First-principles data

We ran DFT (PBEsol) on a (11-20) slab of AlGaNP (R3m) (t_film = 3.5 Å) (remark: doubtful: it includes the strain energy of another functional's geometry) and found that its surface energy is 0.57 J/m2.
When V_Hf^{0} (site 2 of 3) in Zr2Hf3CN4 (Cm) (30-atom host supercell, chemical potentials taken from the elemental phases) is calculated with MACE-MPA-0 (machine-learned potential), the formation energy is 3.81 eV.
We ran DFT (PBE) on Nb2YLaO8 (C2) and found that its calculated widest gap near the Fermi level is 3.808 eV and its calculated gap between filled and empty levels is 3.808 eV.
We ran DFT (PBEsol) on Br_Se (next to 1 Mg and 3 Zn) in ZnMgSe2 (P3m1) (-0.8% (0001) epitaxial strain, dopant fraction 1/18) and found that its substitution energy is 1.21 eV.
We ran DFT (PBE) on the (11-20) surface of MoSiC2 (R3m) (7.8 Å film) and found that its surface energy is 1.83 J/m2.
We ran DFT (PBEsol) on a (001) slab of zirconium titanate (ZrTiO4) (P2/c) (t_film = 7.6 Å) and found that its surface energy is 1.09 J/m2.
We ran DFT (PBE) on a (11-20) slab of Ge5Si2C (P3m1) (t_film = 5.7 Å) (remark: doubtful: it includes the strain energy of another functional's geometry) and found that its surface energy is 0.45 J/m2.
When Al2CoPtRu2 (P4mm) is calculated with DFT (PBEsol), the density of states within about 0.2 eV of the Fermi level is 0.799 states/eV per atom, the spin polarisation near the Fermi level is 17.67 % and the largest spin moment on one atom is 1.330 μB.
We ran r2SCANh on P_O (site 3 of 4) in BST50 (BaSrTi2O6) (Cm) (16.7% P-doped) (remark: doubtful) and found that its net spin moment of the cell is 1 μB.
When a slab cut parallel to the (0001) plane of germanium nitride (Ge3N4) (with a thickness of about 8 Å) is calculated with r2SCAN meta-GGA, the ionization potential is 6.18 eV.
When the (10-10) surface of TiMoN2 (P-3m1) (5.0 Å film) is calculated with DFT (PBEsol) (remark: doubtful: it includes the strain energy of another functional's geometry), the surface energy is 2.16 J/m2.
We ran DFT (PBEsol) on O'3-NaNiO2 (C2/m) and found that its volume is 9.8 Å³/atom. As measured, NaNiO2 (C2/m) has a volume of 9.98 Å³/atom (diffraction).